Q: What does HSE06+D3 give for beta-InSe (at 2 GPa) (remark: without LO-TO splitting)?
A: The top zone-centre optical mode is 239 cm⁻¹.
When InSe (P63/mmc) at ambient pressure is measured, the highest zone-centre phonon is 227 cm⁻¹ (micro-Raman at room temperature).

Task: estimate the PET-OMat-S (machine-learned potential) result for orthorhombic Ti₆W₅Ru in Immm, no. 71 (remark: without LO-TO splitting).
Answer: top zone-centre optical mode 266 cm⁻¹

Q: What does DFT-r2SCAN give for orthorhombic Pt₃RuNi₄ in Pmm2, no. 25 (remark: doubtful; without LO-TO splitting)?
A: The top zone-centre optical mode is 251 cm⁻¹.

Task: estimate the SevenNet-0 (machine-learned potential) result for hexagonal Zr₆CuBi₂ in P6̄2m, no. 189 (remark: without LO-TO splitting).
Answer: top zone-centre optical mode 206 cm⁻¹

Q: What does PET-OMat-S (machine-learned potential) give for monoclinic BaCuIn in C2/m, no. 12 (remark: without LO-TO splitting)?
A: The top zone-centre optical mode is 133 cm⁻¹.

Q: What does PET-MAD-S 1.6 (machine-learned potential) give for tetragonal GeTa₂C₂Sn in I4̄m2, no. 119 (remark: doubtful: it relaxed to a cell whose proportions differ from the given one's by over 8%; without LO-TO splitting)?
A: The top zone-centre optical mode is 661 cm⁻¹.

Task: estimate the PET-OMat-S (machine-learned potential) result for NiZn2Cu5 in Pmmm (remark: without LO-TO splitting).
Answer: top zone-centre optical mode 248 cm⁻¹

Task: estimate the DFT-PBEsol result for hexagonal In₂CN₂O₂ in P6₃/mmc, no. 194 (remark: without LO-TO splitting).
Answer: top zone-centre optical mode 2209 cm⁻¹